With r²SCAN, we obtain for Ba2CrRuO6 in R-3m a volume of 13.5 Å³ per atom.
With GGA-PBE, we obtain for Cs2AgAuBr6 in I4/mmm a volume of 36.8 Å³ per atom.
With r²SCAN, we obtain for BaCuNpS3 in Cmcm a volume of 24.2 Å³ per atom.
With GGA-PBE, we obtain for lithium iodide in P6_3mc a volume of 33.4 Å³ per atom. When LiI (Fm-3m) is measured, the volume is 27.00 Å³/atom (diffraction).
With r²SCAN, we obtain for MgMn4BeAs4 in P222 a volume of 20.3 Å³ per atom.
Calculations on In2SnS4 in Fd-3m with r²SCAN yield a volume of 25.7 Å³ per atom.
With r²SCAN, we obtain for Li8Fe3N6 in Cc a volume of 9.7 Å³ per atom.
With r2SCAN+rVV10, we obtain for KSnP in P-3m1 a volume of 29.1 Å³ per atom.
Calculations on Na3LaI6 in R3 with r²SCAN yield a volume of 40.9 Å³ per atom.
With r²SCAN, we obtain for Ba3In2S5I2 in I4/mmm a volume of 30.7 Å³ per atom.
Calculations on Cs2CaTiF6 in Fm-3m with r²SCAN yield a volume of 17.3 Å³ per atom.
With r2SCAN+rVV10, we obtain for AgTcF7 in C2/c a volume of 15.7 Å³ per atom.
Calculations on BiCrCl6 in P6_3 with r2SCAN+U+rVV10 yield a volume of 27.9 Å³ per atom.
With GGA-PBE, we obtain for CsPt2Ga in I-42d a volume of 29.0 Å³ per atom.
With r2SCAN+rVV10, we obtain for CsPbBiBr6 in P-1 a volume of 35.7 Å³ per atom.
Calculations on AgBiHf2O6 in Pmc2_1 with r²SCAN yield a volume of 13.1 Å³ per atom.
Calculations on UAu2Cd2 in I4/mmm with GGA-PBE yield a volume of 22.9 Å³ per atom.
With r2SCAN+rVV10, we obtain for Cs2Sn3Se7 in P1 a volume of 33.8 Å³ per atom.
Calculations on delta-Ta2O5 in P6/mmm with r²SCAN yield a volume of 12.6 Å³ per atom. As measured, Ta2O5 (Pmmm) has a volume of 12.73 Å³/atom (diffraction).
Calculations on MnSbS2Cl in Pnma with r2SCAN+rVV10 yield a volume of 21.8 Å³ per atom.
Calculations on Tl4(OCN)Cl3 in Cm with r²SCAN yield a volume of 27.0 Å³ per atom.
With GGA-PBE, we obtain for NaBaGdTe3 in Cmcm a volume of 35.0 Å³ per atom.
Calculations on Chevrel-phase SnMo6S8 with r²SCAN yield a volume of 18.9 Å³ per atom. Experiment gives it a volume of 18.39 Å³/atom (diffraction).
Calculations on P2I3Cl11 in Cm with r2SCAN+D4 yield a volume of 35.4 Å³ per atom.
With r2SCAN+D4, we obtain for SiH2F2·H2O in P2_1 a volume of 10.8 Å³ per atom.
Calculations on Pd4AuHg2Sn in P4/mmm with r²SCAN yield a volume of 17.2 Å³ per atom.
Calculations on beta-nickelous hydroxide with GGA-PBE yield a volume of 8.2 Å³ per atom. Experiment gives it a volume of 7.80 Å³/atom (293 K, diffraction).
Calculations on SrAu2Ga2 in Pmmn with r²SCAN yield a volume of 21.7 Å³ per atom.
Calculations on Rb2LiLuSb2 in Ibam with r²SCAN yield a volume of 36.3 Å³ per atom.
With GGA-PBEsol, we obtain for half-Heusler LiInSn in F-43m a volume of 24.9 Å³ per atom. As measured, it has a volume of 24.80 Å³/atom (diffraction).
Calculations on Fe3ScO6 in R3 with r²SCAN yield a volume of 10.4 Å³ per atom.
With r²SCAN, we obtain for BaBe2P2 in P-3m1 a volume of 18.9 Å³ per atom.